With PBE+D3(BJ), we obtain for tungsten triselenide (WSe₃) (P4/mbm, No. 127) (under biaxial strain of +1.5% in the (001) plane, other dimensions fixed) a calculated band gap of 0.2 eV. Calculations on Pb2P2S7 (C2) with HSE06@PBE yield a calculated band gap of 2.4 eV. With DFT (PBEsol), we obtain for ZnCd2WN4 (Pc) a calculated band gap of 1.5 eV. Calculations on GeBi₃SbTe₇ (P3m1, No. 156) with HSE06@PBE (remark: doubtful: the step to a band edge, which was taken from another method's bands, may not hold here) yield a calculated band gap of 0.6 eV. With DFT (PBE), we obtain for Nb₆TlIn (Pm3̄, No. 200) a calculated band gap of 0.0 eV. With RPBE, we obtain for HfAs (Fm3̄m, No. 225) a calculated band gap of 0.0 eV. With PBE+D3(BJ), we obtain for Ga₃AlAs₃Sb (P3m1, No. 156) (-1.2% isotropic strain within the (101̄0) plane) a calculated band gap of 0.0 eV. With SCAN, we obtain for Ru₃Ir (P3̄m1, No. 164) (under biaxial strain of +2% in the (112̄0) plane, other dimensions fixed) a calculated band gap of 0.0 eV. With vdW-DF, we obtain for FePtSb (P-62m) (at 6 GPa) a calculated band gap of 0.0 eV. Calculations on Pb3HfNb2O9 (Cmmm) (+2.4% biaxial strain in the (001) plane) with DFT (PBE) yield a calculated band gap of 0.0 eV. With r2SCAN+rVV10, we obtain for SeICl (R3̄, No. 148) a calculated band gap of 1.2 eV. With GLLB-SC, we obtain for ordered Ga₁.₅Al₀.₅O₃ (R3, No. 146) (-1.5% isotropic strain within the (0001) plane) a calculated band gap of 5.5 eV. In experiments on Ga1.5Al0.5O3 (alloy, monoclinic beta, C2/m), the band gap is 5.15 eV (film, XPS energy loss onset). Calculations on CdHgSTe (R3m, No. 160) (-1.5% isotropic strain within the (0001) plane) with HSE06 hybrid DFT yield a calculated band gap of 0.0 eV. With DFT (PBE), we obtain for PtPdSi2 (P21/m) (+2.4% uniaxial strain along [001]) a calculated band gap of 0.0 eV. Calculations on ZrOS (F-43m) with GW (G0W0@LDA) yield a calculated band gap of 1.9 eV. Calculations on Cu₂AlSe₂ (I4/mmm, No. 139) with DFT (PBE) yield a calculated band gap of 0.0 eV.